Simulation summary

IrO2 in P42/mnm, (110) surface, 9.5 Å film; PBEsol; work function Φ 5.96 eV
ThPb, (11-20) slab, thickness ≈ 9 Å, Ge substituted for the outermost Pb; r2SCAN; work function Φ 3.01 eV
Ru, (0001) film, about 13 Å thick; LDA; work function Φ 5.38 eV
Li2Mg in Cmcm, #63, (100)-oriented surface, film 4.9 angstroms in thickness; r2SCAN+D3(BJ); work function Φ 2.70 eV
Co2AlSi2 in P-3m1, #164, (0001)-oriented surface, film 13.9 angstroms in thickness; PBE; work function Φ 4.96 eV
WSiC2 in P63mc, #186, (10-10)-oriented surface, film 10.8 angstroms in thickness; PBE; work function Φ 4.31 eV
Sc2ZnAl in Fm-3m, (110) surface, 9.4 Å film; PBEsol; work function Φ 3.90 eV
Ga4AlAs5 in I-4, (100) surface, 4.5 Å film; PBEsol; work function Φ 4.63 eV
Li4Mg2AuGa in R3m, #160, (11-20)-oriented surface, film 4.6 angstroms in thickness; WC; work function Φ 2.82 eV
rocksalt NbC in Fm-3m, #225, (001)-oriented surface, film 8.9 angstroms in thickness; PBEsol; work function Φ 3.66 eV [measured: NbC (Fm-3m): work function 4.1 eV]
Zr4TaC5 in I4/mmm, (110) surface, 6.9 Å film; rev-vdW-DF2; work function Φ 4.01 eV
Cu3Ti-type Cu3Sn, (100)-oriented surface, film 4.3 angstroms in thickness; PBE; work function Φ 4.49 eV
fcc Ir in Fm-3m, (110) surface, 5.5 Å film; PBE; work function Φ 5.02 eV [measured: work function 5.42 eV (fcc, single crystal, (110) face, field emission retarding potential)]
pyrite-type SiP2, (001)-oriented surface, film 11.4 angstroms in thickness; optB88-vdW; work function Φ 5.13 eV
Ta in Im-3m, #229, (110)-oriented surface, film 7.0 angstroms in thickness; BLYP; work function Φ 4.35 eV [measured: work function 4.8 eV (bcc, (110) face)]
TiZn, (110) slab, thickness ≈ 9 Å, Ni substituted for the outermost Zn; PBEsol; work function Φ 4.17 eV
WMoSi4 in Cmmm, #65, (100)-oriented surface, film 9.1 angstroms in thickness; PBE; work function Φ 4.28 eV
Sc2Pt in Pnma, (001) surface, 8.3 Å film; PBE; work function Φ 3.13 eV
Ti in P6/mmm, #191, (10-10)-oriented surface, film 16.7 angstroms in thickness; r2SCAN; work function Φ 3.61 eV [measured: Ti (P63/mmc): work function 4.3 eV (approximate value)]
FePdAs2Se2 in P21, #4, (100)-oriented surface, film 11.7 angstroms in thickness; PBE (remark: doubtful); work function Φ 4.76 eV
Ge2Si in I4/mmm, #139, two-dimensional structure, 3L; rev-vdW-DF2; work function Φ 4.68 eV
HfGe2 in Cmcm, #63, (001)-oriented surface, film 3.8 angstroms in thickness; PBEsol; work function Φ 4.44 eV
TaSe2, Y substituting for Ta in a sheet, 25% Y-doped; optB88-vdW; work function Φ 5.76 eV
WTe2, P substituting for Te in a sheet, 1 in 24; PBEsol (remark: doubtful); work function Φ 4.74 eV